DFT results

- tetragonal RuPt (P4/mmm, tetragonal), +0.8% equibiaxial strain in (001): DFT-r2SCAN (remark: without LO-TO splitting) top zone-centre optical mode 202 1/cm
- rock-salt tantalum monocarbide: DFT-PBEsol (remark: without LO-TO splitting) top zone-centre optical mode 561 1/cm
- CoCuAl2 (P2/m): DFT-PBEsol (remark: without LO-TO splitting) top zone-centre optical mode 420 1/cm
- Ga2TeS (R-3m): PET-OMat-S (machine-learned potential) (remark: without LO-TO splitting) top zone-centre optical mode 141 1/cm
- monoclinic Sc4AlGaN6 (C2, monoclinic): PET-OMAD-S (machine-learned potential) (remark: without LO-TO splitting) top zone-centre optical mode 671 1/cm
- cubic HfPdAl (F-43m, cubic): PET-OMat-S (machine-learned potential) (remark: without LO-TO splitting) top zone-centre optical mode 225 1/cm
- trigonal Ge3SSeTe (P3m1, trigonal): PET-OMat-S (machine-learned potential) (remark: without LO-TO splitting) top zone-centre optical mode 229 1/cm
- FeSe, sheet, +3% biaxial strain in its plane: PET-OMat-S (machine-learned potential) (remark: without LO-TO splitting) top zone-centre optical mode 289 1/cm
- trigonal magnesium orthosilicate (P-3m1, trigonal), +1.5% equibiaxial strain in (10-10): rigid-ion Morse (force field) (remark: without LO-TO splitting) top zone-centre optical mode 881 1/cm; vs measured: unstrained Mg2SiO4 (spinel, Fd-3m): highest zone-centre phonon = 837 cm⁻¹ (powder, micro-Raman)
- yttrium(III) chloride, 2D sheet, biaxial in-plane strain ε = -0.75%: DFT-PBE (remark: without LO-TO splitting) top zone-centre optical mode 303 1/cm
- trigonal KAgBr2 (P-3m1, trigonal): DFT (LDA) (remark: without LO-TO splitting) top zone-centre optical mode 165 1/cm
- trigonal In2AlN2Sb (P3m1, trigonal): PET-MAD-S 1.6 (machine-learned potential) (remark: without LO-TO splitting) top zone-centre optical mode 740 1/cm
- Pb2ZrTiO6 (P4mm): DFT-PBEsol (remark: without LO-TO splitting) top zone-centre optical mode 764 1/cm
- InYAl2N4 (P-42m): PET-OMat-S (machine-learned potential) (remark: without LO-TO splitting) top zone-centre optical mode 647 1/cm
- C, sheet, -1.5% uniaxial strain along a shortest lattice vector: DFT-PBE (remark: without LO-TO splitting) top zone-centre optical mode 1613 1/cm
- monoclinic SnZn3O4 (Cm, monoclinic): MACE-MPA-0 (machine-learned potential) (remark: without LO-TO splitting) top zone-centre optical mode 486 1/cm
- ScInSe2Te, sheet: DFT-PBEsol (remark: without LO-TO splitting) top zone-centre optical mode 266 1/cm
- SiC (Pnnm): SevenNet-l3i5 (machine-learned potential) (remark: without LO-TO splitting) top zone-centre optical mode 821 1/cm; vs measured: SiC (3-layer polytype, F-43m): highest zone-centre phonon = 795 cm⁻¹ (Raman)
- hexagonal MoRuN2 (P63/mmc, hexagonal): PET-OMat-S (machine-learned potential) (remark: without LO-TO splitting) top zone-centre optical mode 554 1/cm
- gallium(II) selenide, 2D sheet, biaxial in-plane strain ε = +1%: DFT (LDA) (remark: without LO-TO splitting) top zone-centre optical mode 312 1/cm
- orthorhombic VWSe4 (Cmmm, orthorhombic): MACE-MPA-0 (machine-learned potential) (remark: without LO-TO splitting) top zone-centre optical mode 230 1/cm
- rhombohedral perovskite lanthanum gallate: PET-OMAD-S+D3(BJ) (machine-learned potential) (remark: without LO-TO splitting) top zone-centre optical mode 693 1/cm
- anatase TiO2 (I41/amd), +2% uniaxial strain along [001]: PET-OMAD-S (machine-learned potential) (remark: without LO-TO splitting) top zone-centre optical mode 622 1/cm; vs measured: unstrained TiO2 (anatase, I41/amd): highest zone-centre phonon = 639 cm⁻¹ (powder, Raman)
- ZrN (P63/mmc), on the lattice of NbN: DFT-PBE (remark: without LO-TO splitting) top zone-centre optical mode 673 1/cm
- CaPbZr2O6 (P4/mmm): DFT-PBE (remark: without LO-TO splitting) top zone-centre optical mode 758 1/cm
- Sb2Sc5N7 (I-4m2): MACE-MPA-0 (machine-learned potential) (remark: doubtful: it relaxed to a cell whose proportions differ from the given one's by over 8%; without LO-TO splitting) top zone-centre optical mode 555 1/cm
- Rb2SnF6 (P-3m1), on the lattice of Rb2GeF6: DFT-PBE (remark: without LO-TO splitting) top zone-centre optical mode 538 1/cm
- orthorhombic Ge5Si (Imm2, orthorhombic), -0.75% equibiaxial strain in (001): PET-OMAD-S (machine-learned potential) (remark: without LO-TO splitting) top zone-centre optical mode 384 1/cm
- In2TeSe (R3m), -1.5% biaxial strain in the (0001) plane: PBE+D3(BJ) (remark: without LO-TO splitting) top zone-centre optical mode 213 1/cm
- trigonal MoGeC2 (P3m1, trigonal): DFT-PBEsol (remark: without LO-TO splitting) top zone-centre optical mode 709 1/cm
- CuPt-ordered GaAlAs2, uniaxially strained by -0.75% along [0001]: DFT-PBE (remark: without LO-TO splitting) top zone-centre optical mode 354 1/cm
- tetragonal BTO (P4mm, tetragonal), -1% equibiaxial strain in (001): PET-OMat-S (machine-learned potential) (remark: without LO-TO splitting) top zone-centre optical mode 606 1/cm; vs measured: unstrained BaTiO3 (tetragonal perovskite, P4mm): highest zone-centre phonon = 520 cm⁻¹ (powder, 300 K, Raman spectroscopy)